We ran DFT-PBEsol on Zr₅SiN₈ (F-43m) (remark: doubtful) and found that its mean high-frequency relative permittivity is 11.69 and its mean long-wavelength refractive index is 3.419. We ran DFT-PBEsol on ThZr₂O₆ (P-31m) and found that its mean high-frequency relative permittivity is 4.745, its mean long-wavelength refractive index is 2.178 and its refractive index difference n_e − n_o is -0.146. Experiment gives ZnTe (zincblende, F-43m) an electronic permittivity of 7.3. We ran DFT-PBE on wurtzite ZnTe (P63mc) (remark: doubtful) and found that its mean high-frequency relative permittivity is 8.767. When zirconium germanate (Cmmm) (under uniaxial strain of +3% in the [100] direction) is calculated with DFT-PBEsol (remark: doubtful), the mean high-frequency relative permittivity is 4.992 and the mean long-wavelength refractive index is 2.234. In experiments on GaP (F-43m), the electronic permittivity is 9.11 (zincblende, 300 K, derived from refractive index data) and the refractive index is 3.31 (typical value). When zinc-blende GaP (F-43m) is calculated with DFT (LDA), the mean high-frequency relative permittivity is 11.36, the mean long-wavelength refractive index is 3.370 and the refractive index difference n_e − n_o is 0.000. Measurements on unstrained AlN (P63mc) find an electronic permittivity of 4.6. When wurtzite AlN (P63mc) (-2.4% uniaxial strain along [11-20], other dimensions held) is calculated with DFT-PBE, the mean high-frequency relative permittivity is 4.486. Experimentally, unstrained MgSb2O6 (bystromite, P42/mnm) has a refractive index of 1.885 (at 589 nm). We ran DFT-PBE on trirutile magnesium antimonate (+1.5% equibiaxial strain in (001)) (remark: doubtful) and found that its mean high-frequency relative permittivity is 4.372 and its mean long-wavelength refractive index is 2.091. Experiment gives CuI (F-43m) at ambient pressure an electronic permittivity of 4.84. We ran DFT-PBE on γ-cuprous iodide (under 8 GPa pressure) and found that its mean high-frequency relative permittivity is 6.626. When NaMgAs (P4/nmm) (under 1 GPa pressure) is calculated with DFT-PBEsol (remark: doubtful), the mean high-frequency relative permittivity is 8.094. We ran DFT-PBEsol on ordered AlP₀.₂₅As₀.₇₅ (Pmm2) (+2% equibiaxial strain in (001)) (remark: doubtful) and found that its mean high-frequency relative permittivity is 9.396 and its mean long-wavelength refractive index is 3.065. In experiments on GaN (P63mc), the electronic permittivity is 5.35 (hexagonal, 298 K) and the refractive index is 2.33 (hexagonal, at 1240 nm, at 1 eV). When wurtzite gallium(III) nitride is calculated with PBEsol+D3(BJ), the mean high-frequency relative permittivity is 5.896 and the mean long-wavelength refractive index is 2.428. When TlScS₂ (P6₃/mmc) ((0001) plane strained biaxially by +2%, remaining dimensions unchanged) is calculated with DFT-r2SCAN, the mean high-frequency relative permittivity is 7.903 and the mean long-wavelength refractive index is 2.811.